Computed values

r²SCAN run on L12 Zn3Ti finished: electronic density of states near the Fermi level (within about 0.2 eV) = 0.740 states/eV per atom, average electron speed at the Fermi level = 3.837 10⁵ m/s
PBE run on Ti2V2Si3Pd (space group Pmmm) finished: electronic density of states near the Fermi level (within about 0.2 eV) = 0.822 states/eV per atom
PBE run on Cr2WTiC2 (space group P4mm) finished: electronic density of states near the Fermi level (within about 0.2 eV) = 0.603 states/eV per atom
PW91 run on Cu2HfSrSb4 (space group P4mm) finished: electronic density of states near the Fermi level (within about 0.2 eV) = 0.379 states/eV per atom
rVV10 run on Sn4SiC3 (space group Pmm2), at 1.5 GPa finished: electronic density of states near the Fermi level (within about 0.2 eV) = 0.353 states/eV per atom
PBE run on FeCoPd2B4 (space group Pm) finished: electronic density of states near the Fermi level (within about 0.2 eV) = 0.301 states/eV per atom
PBEsol run on SnCdCu2 (space group P-6m2) finished: electronic density of states near the Fermi level (within about 0.2 eV) = 0.470 states/eV per atom, average electron speed at the Fermi level = 9.383 10⁵ m/s
PBEsol run on Fe5Pd (space group P-6m2), on the lattice of PdNi5 finished: electronic density of states near the Fermi level (within about 0.2 eV) = 1.315 states/eV per atom, spin polarization ratio near the Fermi energy = -57.67 %, largest local magnetic moment (spin contribution) = 2.582 Bohr magnetons
PBE+D3(BJ) run on CdI2-type platinum diselenide, +2.4% uniaxial strain along [1-100], other dimensions held finished: electronic density of states near the Fermi level (within about 0.2 eV) = 0.237 states/eV per atom, strain energy = 6.579 meV per atom, tension-positive uniaxial stress = 4.353 GPa
r²SCAN run on Sn4Cu2NiPd (space group P-3m1) finished: electronic density of states near the Fermi level (within about 0.2 eV) = 0.346 states/eV per atom
LDA run on tantalum monosulfide (space group P63/mmc) finished: electronic density of states near the Fermi level (within about 0.2 eV) = 0.591 states/eV per atom, average electron speed at the Fermi level = 5.986 10⁵ m/s
PBE run on NiAs-type titanium arsenide, +1.6% biaxial strain in the (0001) plane finished: electronic density of states near the Fermi level (within about 0.2 eV) = 0.823 states/eV per atom, average electron speed at the Fermi level = 2.822 10⁵ m/s, strain energy = 4.016 meV per atom, average of the two in-plane principal stresses (tension taken as positive) = 2.143 GPa
PBE run on NiFe (space group Pm-3m) finished: electronic density of states near the Fermi level (within about 0.2 eV) = 1.576 states/eV per atom, average electron speed at the Fermi level = 2.450 10⁵ m/s, spin polarization ratio near the Fermi energy = -81.58 %, largest local magnetic moment (spin contribution) = 2.790 Bohr magnetons; vs expt.: NiFe (alloy, Fm-3m): ordered moment = 2.6 μB (for Fe, neutron diffuse scattering)
LDA run on TiAl (space group P4/nmm) finished: electronic density of states near the Fermi level (within about 0.2 eV) = 0.966 states/eV per atom, average electron speed at the Fermi level = 2.478 10⁵ m/s
LDA run on CrMo2NbN4 (space group P2/m), -1.5% biaxial strain in the (100) plane finished: electronic density of states near the Fermi level (within about 0.2 eV) = 0.549 states/eV per atom, largest local magnetic moment (spin contribution) = 0.000 Bohr magnetons
optB88-vdW run on TiZr4N5 (space group R-3m) finished: electronic density of states near the Fermi level (within about 0.2 eV) = 0.366 states/eV per atom
r²SCAN run on Nb2TiZrN4 (space group R3m), +2% biaxial strain in the (0001) plane, other dimensions held finished: electronic density of states near the Fermi level (within about 0.2 eV) = 0.403 states/eV per atom, strain energy = 16.36 meV per atom, average of the two in-plane principal stresses (tension taken as positive) = 12.03 GPa
PBE run on wurtzite indium bismuthide (remark: doubtful) finished: electronic density of states near the Fermi level (within about 0.2 eV) = 0.058 states/eV per atom
r²SCAN run on Al4Cu2CoIr (space group Cmm2), +1.5% uniaxial strain along [010] finished: electronic density of states near the Fermi level (within about 0.2 eV) = 0.082 states/eV per atom
LDA run on AlRu3 (space group Fm-3m) finished: electronic density of states near the Fermi level (within about 0.2 eV) = 1.251 states/eV per atom, average electron speed at the Fermi level = 1.795 10⁵ m/s, isotropic shear modulus μ (Hill approximation) = 35.29 GPa, VRH-averaged elastic modulus E = 101.6 GPa, elastic constant C11 = 286.8 GPa, elastic constant C12 = 278.8 GPa
LDA run on PdPt2Fe (space group P4/mmm) (remark: not the ground state) finished: electronic density of states near the Fermi level (within about 0.2 eV) = 1.237 states/eV per atom, average electron speed at the Fermi level = 2.823 10⁵ m/s, spin polarization ratio near the Fermi energy = -41.03 %, largest local magnetic moment (spin contribution) = 3.203 Bohr magnetons
PBE run on Sn2Zr (space group Fddd) finished: electronic density of states near the Fermi level (within about 0.2 eV) = 0.378 states/eV per atom
WC run on Nb2CIn MAX phase finished: electronic density of states near the Fermi level (within about 0.2 eV) = 0.458 states/eV per atom
r²SCAN run on vanadium nitride (space group P63mc) finished: electronic density of states near the Fermi level (within about 0.2 eV) = 0.471 states/eV per atom, average electron speed at the Fermi level = 2.384 10⁵ m/s